B20 RhGe in P2₁3 | PET-OMAD-S (machine-learned potential) | mean atomic volume: 14.2 Å³ per atom [measured: RhGe (Pnma): volume = 15.01 Å³/atom (diffraction)]
Ca3Hg2, (100) film, about 8 Å thick | DFT-PBEsol | WF: 3.06 eV